According to PBEsol+SOC, MgMn2SSe2 [Imm2] (remark: not the ground state) has a magnetization M of 1.67 μ_B/atom.
At the revTPSS level, Fe7Co5PtNi [P4mm, No. 99] (at 20 gigapascals) shows a magnetization M of 2.09 μ_B/atom.
At the DFT (PBEsol) level, Cr3Al2B2 [Cmmm, No. 65] (biaxially strained by +2% in the (001) plane, cell otherwise fixed) (remark: not the ground state) shows a magnetization M of 0.39 μ_B/atom.
According to optPBE-vdW, cubic perovskite strontium ferrate(IV) [Pm-3m, No. 221] (biaxially strained by -1% in the (111) plane) has a magnetization M of 0.69 μ_B/atom. Experiment gives unstrained SrFeO3 (Pm-3m) a saturation moment per atom of 0.7 μB (in a saturating field, 4 K, pulsed-field magnetization along [111]).
According to TASK, EuPd3B [Pm-3m, No. 221] has a magnetization M of 1.38 μ_B/atom.
According to rVV10, Ti2ZrMoS8 [P2/m, No. 10] (uniaxially strained by -2.25% along [100], zero transverse strain) has a magnetization M of 0.05 μ_B/atom.
According to HISS, Gd4BiSbN4 [P4/mmm] (on the lattice of Gd4BiSbO4) has a magnetization M of 2.47 μ_B/atom.
According to DFT (PBEsol), Mo2FePt9 [P4/mmm, No. 123] (remark: doubtful) has a magnetization M of 0.16 μ_B/atom.
According to PBE0, CsOsF6 [R-3m] has a magnetization M of 0.38 μ_B/atom.
According to AM05, Pd8Mn [I4/mmm, No. 139] has a magnetization M of 0.59 μ_B/atom.
At the PBEsol+SOC level, C4H12Br4FeAs [F-43m, No. 216] shows a magnetization M of 0.23 μ_B/atom.
According to r2SCAN meta-GGA, Mn2FePd9 [P-3m1, No. 164] has a magnetization M of 1.20 μ_B/atom.